| Formula | Space group | Functional | Remark | Energy of formation [eV per atom] | experimental value |
|---|---|---|---|---|---|
| B2 IrAl | - | DFT-r2SCAN | - | -1.06 | formation enthalpy = -185 kJ/mol (give or take 0.018, by direct synthesis calorimetry) |
| CdZnSSe | R3m | PET-OMat-S (machine-learned potential) | - | -0.64 | - |
| Li2Ca4ZnCd | R-3m | PET-MAD-S 1.6 (machine-learned potential) | - | -0.18 | - |
| Cd6S3Se2Te | P4/mmm, No. 123 | DFT-PBE | - | -0.41 | - |
| Sc3V3Tl2C2 | P-4m2, No. 115 | DFT-PBE | - | -0.28 | - |
| SrPd5 | P6/mmm, No. 191 | vdW-DF-cx | doubtful: it includes the strain energy of another functional's geometry | -0.34 | - |
| cupric oxide | P63mc, No. 186 | MACE-MPA-0 (machine-learned potential) | - | -0.57 | CuO (monoclinic, C2/c): formation enthalpy = -155.2 kJ/mol (298 K) |
| Hf4CP4 | I4/mmm | DFT-PBEsol | - | -0.49 | - |